{"formula": "Al5N2Sb3", "sg": "No. 8", "xc": "PET-MAD-S 1.6 (machine-learned potential)", "frequency of the lowest Γ-point optical mode (negative values denote imaginary frequencies) [cm⁻¹]": 47.75}
{"formula": "C4Br4S3", "sg": "No. 2", "case": "(010) biaxial strain, ε = -0.75%", "xc": "rVV10", "mean atomic volume [Å^3/atom]": 22.2}
{"formula": "Pb4Sn3Se2Te5", "sg": "R3m", "xc": "DFT (r2SCAN)", "enthalpy of formation [eV atom⁻¹]": -0.45}
{"formula": "α-AgGaO2", "sg": "R-3m", "case": "+0.8% uniaxial strain along [0001]", "xc": "DFT (LDA)", "calculated band gap Eg [eV]": 0.75, "lab value": "unstrained AgGaO2 (3-layer polytype, R-3m): band gap = 2.5 eV (powder, diffuse reflectance)"}
{"formula": "InAl5P2Sb4", "sg": "Cm", "xc": "r²SCAN-L", "electron effective mass [m_e]": 0.16}
{"formula": "Li2AlH5", "sg": "No. 123", "xc": "DFT (r2SCAN)", "calculated band gap Eg [eV]": 1.97}
{"formula": "Rh2Au4In7Sn", "sg": "No. 6", "xc": "hybrid DFT (HSE06)", "electronic DOS in a window of about ±0.4 eV centered on the Fermi energy [states/eV per atom]": 0.316}
{"formula": "ScPd6Si2", "sg": "No. 189", "xc": "DFT-PBEsol", "enthalpy of formation [eV atom⁻¹]": -0.67}
{"formula": "TaNb", "sg": "No. 141", "xc": "PET-OMat-S (machine-learned potential)", "mean atomic volume [Å^3/atom]": 18.3}
{"formula": "TiNiCo6", "sg": "No. 123", "case": "P4/mmm ordered phase, 33% dissimilar pairs", "xc": "N12", "remark": "doubtful: it includes the strain energy of another functional's geometry", "relative energy E_rel (reference: Fm-3m ordering) [meV per atom]": -20.87}
{"formula": "NiIn2SnO6", "sg": "No. 146", "xc": "PBEsol+DMFT", "calculated band gap Eg [eV]": 2.46}
{"formula": "Fe5Ir", "sg": "No. 65", "case": "under 2.5 GPa pressure", "xc": "r²SCAN-L", "net magnetic moment μ [μB/atom]": 2.25}
{"formula": "Ca2AlNS2", "sg": "No. 36", "xc": "evGW0@PBEsol", "calculated direct band gap [eV]": 4.724}
{"formula": "ZnInPTe", "sg": "No. 160", "xc": "DFT (r2SCAN)", "frequency of the lowest Γ-point optical mode (negative values denote imaginary frequencies) [cm⁻¹]": 49.44}
{"formula": "MgHg3S2Se2", "sg": "No. 160", "case": "(0001) biaxial strain, ε = +2%", "xc": "MACE-MPA-0 (machine-learned potential)", "elastic strain energy [meV per atom]": 5.583, "direction-averaged in-plane stress σip (positive for tension) [GPa]": 1.573}
{"formula": "Sc2S2Se", "sg": "R3m", "xc": "HSE06+D3(BJ)", "enthalpy of formation [eV atom⁻¹]": -2.13}
{"formula": "TaCo2", "sg": "No. 139", "xc": "LAK", "net magnetic moment μ [μB/atom]": 1.04}
{"formula": "Mn6FeGaC2", "sg": "No. 225", "xc": "hybrid DFT (HSE06)", "remark": "doubtful: it includes the strain energy of another functional's geometry", "enthalpy of formation [eV atom⁻¹]": 0.33}
{"formula": "Ta2TiNb12", "sg": "No. 87", "case": "-2.25% [001] uniaxial strain", "xc": "HSEsol", "calculated band gap Eg [eV]": 0.00}
{"formula": "Be4HgTe5", "sg": "No. 119", "xc": "PET-OMat-S+D3(BJ) (machine-learned potential)", "B0 [GPa]": 57}
{"formula": "AgCNO", "sg": "No. 58", "xc": "DFT-PBEsol", "absorption edge at α = 10 μm⁻¹ [eV]": 4.150, "spectral reflectance at 589 nm [%]": 11.30, "refractive index at a wavelength of 589 nm": 2.013, "extinction coefficient at 589 nm": 0.000, "refractive index at a wavelength of 193 nm": 2.167, "extinction coefficient at 193 nm": 1.049}
{"formula": "TaNb2WC4", "sg": "No. 160", "xc": "DFT-PBEsol", "electronic DOS in a window of about ±0.2 eV centered on the Fermi energy [states/eV per atom]": 0.346, "modulus of rigidity (Hill average) [GPa]": 217.7, "Young's modulus E in the Hill approximation [GPa]": 539.0, "C11 [GPa]": 617.5, "C12 [GPa]": 183.8, "C13 [GPa]": 227.9}
{"formula": "rhenium triboride", "sg": "No. 166", "case": "+3% biaxial strain parallel to (0001), zero out-of-plane strain", "xc": "SCAN", "electronic DOS in a window of about ±0.2 eV centered on the Fermi energy [states/eV per atom]": 0.346}
{"formula": "Mn5Pd", "sg": "No. 38", "xc": "DFT (r2SCAN)", "crystallographic density Dx [g/cc]": 9.430, "mean distance to the closest neighbouring atom [Å]": 2.435, "a-axis lattice constant [Å]": 4.011, "lattice parameter b [Å]": 2.524, "length of lattice vector c [Å]": 13.26, "average Pd-site bond length (12 nearest neighbors) [Å]": 2.563}
{"formula": "BaAgPO4", "sg": "No. 82", "xc": "SevenNet-0 (machine-learned potential)", "remark": "without LO-TO splitting", "top zone-centre optical mode [cm⁻¹]": 924}
{"formula": "Ni5Ag4", "sg": "No. 139", "xc": "PET-OMat-S (machine-learned potential)", "B0 [GPa]": 130}
{"formula": "MoCuCo", "sg": "No. 11", "xc": "DFT-PBEsol", "remark": "without LO-TO splitting", "top zone-centre optical mode [cm⁻¹]": 277}
{"formula": "Pt4CuAl3", "sg": "No. 10", "case": "using the Ag4CuAl3 cell parameters", "xc": "DFT (r2SCAN)", "B0 [GPa]": 107}
{"formula": "Ag2SiTe3", "sg": "No. 44", "case": "-0.75% [100] uniaxial strain", "xc": "PET-MAD-S 1.6 (machine-learned potential)", "elastic strain energy [meV per atom]": 0.252, "longitudinal stress in uniaxial tension (+) or compression (−) [GPa]": -0.279}
{"formula": "Mg2Co3Ga", "sg": "R-3m", "xc": "hybrid DFT (HSE06)", "remark": "doubtful", "mean atomic volume [Å^3/atom]": 15.1}
{"formula": "Ni7LiCu4", "sg": "Pmm2", "xc": "rVV10", "net magnetic moment μ [μB/atom]": 0.20}
{"formula": "indium(II) selenide", "sg": "No. 12", "case": "(100) biaxial strain, ε = -0.5%", "xc": "TASK", "remark": "doubtful", "directionally averaged hole effective mass (harmonic mean) [m_e]": 0.354, "lab value": "unstrained InSe (hexagonal): hole mass = 0.5 m_e (in the basal plane)"}